hexagonal RbSc(SeO3)2 (P63mc) was studied in HSE06+D3, where its volume equals 16.1 A^3/atom. Experimentally, RbSc(SeO3)2 (P63mc) has a volume of 16.57 Å³/atom (298 K, diffraction). chalcopyrite CuInS2 (I-42d) was studied in revPBE (remark: without LO-TO splitting), where its top zone-centre optical mode equals 291 cm-1. Measurements on CuInS2 (I-42d) find a highest zone-centre phonon of 328 cm⁻¹ (infrared spectroscopy). cubic Laves phase ZrFe2 was studied in B3LYP, where its spin moment per Zr atom equals 0.86 μ_B and its spin moment per Fe atom equals 2.85 μ_B. Measurements on ZrFe2 (Fd-3m) find an ordered moment of -0.32 μB (single crystal, for Zr, 4.2 K, polarized and unpolarized neutron diffraction) and an ordered moment of 1.56 μB (MgCu2 type, for Fe). cubic RbCaF3 (Pm-3m) was studied in HSEsol, where its elastic constant C33 equals 121 GPa, its elastic constant C44 equals 20.7 GPa and its elastic constant C66 equals 20.7 GPa.